DFT results

Tl3GeF7 (P4/mbm), +1.6% equibiaxial strain in (001), other strain components zero; SCAN; theoretical minimum direct band gap 3.890 eV
ordered Zr0.25Ti1.75N (Amm2); r2SCAN meta-GGA; theoretical VBM–CBM gap 0.00 eV
Y2Sc2GaN5 (R3m); PET-OMAD-S (machine-learned potential); bulk modulus B_0 185 GPa
Ba2FeNbO6 (P4/mmm), at 7.5 GPa; HSEsol; maximum local spin moment 3.998 μB
ordered Cd0.5Hg0.5Br2 (P-4m2), +1.5% equibiaxial strain in (001), other strain components zero; HSE06@PBE; theoretical VBM–CBM gap 2.80 eV
ordered PbS0.2Se0.8 (Immm), uniaxial strain ε = +1.2% along [001]; GFN1-xTB (tight binding); strain energy 0.736 meV atom⁻¹; uniaxial stress (tension positive) 0.759 GPa
vanadium nitride (VN) (Fm-3m); DFT (PBE); volume 8.8 Å^3/atom; vs measured: volume 8.79 Å³/atom (diffraction)
HgZn3Se2Te2 (Pmm2), +1% uniaxial strain along [100]; PBE0@PBE; theoretical minimum direct band gap 1.948 eV
NaCuBr2 (P4/mmm); DFT (PBE); enthalpy of formation -0.85 eV per atom
Zn5Co2Rh5C3 (Pmma); DFT (PBE); lattice parameter a 11.20 Å; unit-cell edge length b 2.759 Å; c-axis length 11.57 Å
ordered InP0.375As0.625 (Pm), (001) plane strained biaxially by +2%; r2SCAN meta-GGA; lattice parameter a 7.532 Å; unit-cell edge length b 4.351 Å; c-axis length 14.00 Å; crystal density 5.100 g/cm³; mean nearest-neighbour (NN) spacing 2.607 Å; smallest first-neighbour distance of arsenic 2.635 Å
TiMo3C4 (C2/m), +1% biaxial strain in the (001) plane, other dimensions held; PET-OMAD-S (machine-learned potential); strain energy 4.430 meV atom⁻¹; avg. in-plane stress (+ = tension) 6.920 GPa
Pt3Co3Fe2 (P-4m2); DFT (PBE); lattice parameter a 3.742 Å; c-axis length 7.492 Å; crystal density 13.83 g/cm³; mean nearest-neighbour (NN) spacing 2.606 Å; smallest first-neighbour distance of iron 2.591 Å; first-shell Fe bond distance (max.) 2.705 Å
trimanganese carbide (Mn3C) (Cmcm), under 6 GPa; DFT (PBE) (remark: doubtful); D(E) averaged from about 0.2 eV below to about 0.2 eV above E_F 1.081 states/eV per atom
β-MnNi, -4.5% strain along [111], no Poisson relaxation; DFT (PBEsol); net spin moment 2.12 μB/atom
zinc silicon nitride (ZnSiN2) (P3m1), (0001) plane strained biaxially by +2.4%; PBE+D3(BJ); theoretical minimum direct band gap 0.511 eV
MgSiNSb (P3m1), uniaxial strain ε = -1% along [0001]; revPBE; volume 20.7 Å^3/atom
Bi2CuAg5 (Pmm2); DFT (PBE); theoretical VBM–CBM gap 0.00 eV
CuAlS2 (R-3m); PBE+D3(BJ); electron effective mass 0.39 m0; vs measured: CuAlS2 (I-42d): electron mass 0.12 m_e (single crystal, exciton reflectivity analysis)
Ta2W3MoN6 (P3m1), +3% biaxial strain in the (11-20) plane; r²SCAN+rVV10; D(E) averaged from about 0.4 eV below to about 0.4 eV above E_F 0.584 states/eV per atom
TiAl (P-6m2); optB86b-vdW; theoretical VBM–CBM gap 0.00 eV; vs measured: TiAl (phase not stated): band gap 0 eV (metallic, no gap)
L10 PtPd; EAM (force field); Voigt–Reuss–Hill shear modulus 63.98 GPa; VRH Young's modulus 177.8 GPa; elastic constant C11 366.3 GPa; elastic constant C12 198.7 GPa; elastic constant C13 241.1 GPa; elastic constant C33 323.4 GPa
ordered Sn0.1Ge0.1Si0.8C (Pm), [001]–[010] shear strain: +1.8%; PET-MAD-S 1.6+D3(BJ) (machine-learned potential); strain energy 1.460 meV atom⁻¹; shear stress τ 2.392 GPa
Mo3Ru6Co (P3m1), -1.5% biaxial strain in the (0001) plane; DFT (PBEsol); net spin moment 0.13 μB/atom